First-principles data

Sr2CuAsO6 (space group Fm-3m) by SevenNet-0 (machine-learned potential) => wavenumber of the lowest-lying optical phonon at the Brillouin zone centre (negative if imaginary) -79.78 cm^-1
LuLiCs2Cl6 (space group Fm-3m) by DFT-PBE => wavenumber of the lowest-lying optical phonon at the Brillouin zone centre (negative if imaginary) 46.43 cm^-1
CsCl-type RuSc, +1.5% equibiaxial strain in (001) by CHGNet 0.3.0 (machine-learned potential) => wavenumber of the lowest-lying optical phonon at the Brillouin zone centre (negative if imaginary) 104.3 cm^-1
SbBN2 (space group P-3m1) by DFT (LDA) => wavenumber of the lowest-lying optical phonon at the Brillouin zone centre (negative if imaginary) 17.23 cm^-1
ZnTeO4 (space group F-43m) by DFT-PBEsol => wavenumber of the lowest-lying optical phonon at the Brillouin zone centre (negative if imaginary) -118.3 cm^-1, mean electronic dielectric constant ε_∞ 2.847, zero-frequency electronic refractive index (directional average) 1.687, optical anisotropy Δn (n_e − n_o) 0.000
RuPdSi (space group P-62m) by PET-OMat-S (machine-learned potential) => wavenumber of the lowest-lying optical phonon at the Brillouin zone centre (negative if imaginary) 53.51 cm^-1
wurtzite aluminium arsenide (space group P63mc) by DFT-PBEsol => wavenumber of the lowest-lying optical phonon at the Brillouin zone centre (negative if imaginary) 66.91 cm^-1, mean electronic dielectric constant ε_∞ 9.594, zero-frequency electronic refractive index (directional average) 3.097 [lab value: AlAs (F-43m): electronic permittivity 8.16; AlAs (sphalerite, F-43m): refractive index 3.2 (at 540 nm)]
Hg3S2Te (space group P3m1) by DFT-r2SCAN => wavenumber of the lowest-lying optical phonon at the Brillouin zone centre (negative if imaginary) 10.68 cm^-1
ordered Si0.5Ge0.25Sn0.25 (space group P3m1), +1.5% equibiaxial strain in (0001) by DFT-r2SCAN => wavenumber of the lowest-lying optical phonon at the Brillouin zone centre (negative if imaginary) 62.09 cm^-1
rhombohedral double perovskite BiBa2SbO6, +1.6% equibiaxial strain in (10-10) by DFT-PBEsol => wavenumber of the lowest-lying optical phonon at the Brillouin zone centre (negative if imaginary) 47.69 cm^-1
fluorite-type cobalt disilicide, 3 GPa by DFT-PBE => wavenumber of the lowest-lying optical phonon at the Brillouin zone centre (negative if imaginary) 339.4 cm^-1
W2AlLiO8 (space group P2) by DFT-PBE => wavenumber of the lowest-lying optical phonon at the Brillouin zone centre (negative if imaginary) 96.65 cm^-1
ordered ZrVGe0.5Si0.5 (space group P4mm) by SevenNet-l3i5 (machine-learned potential) => wavenumber of the lowest-lying optical phonon at the Brillouin zone centre (negative if imaginary) 107.9 cm^-1
A-type yttrium(III) oxide by revPBE => wavenumber of the lowest-lying optical phonon at the Brillouin zone centre (negative if imaginary) 131.4 cm^-1
ordered AlTe0.25Se0.5S0.25 (space group P3m1), shear strain of +2.25% between the [1-100] and [0001] directions by PET-OMAD-S+D3(BJ) (machine-learned potential) => wavenumber of the lowest-lying optical phonon at the Brillouin zone centre (negative if imaginary) 13.00 cm^-1
MoSSe (space group P-6m2) by PBE+D3(BJ) => wavenumber of the lowest-lying optical phonon at the Brillouin zone centre (negative if imaginary) 33.47 cm^-1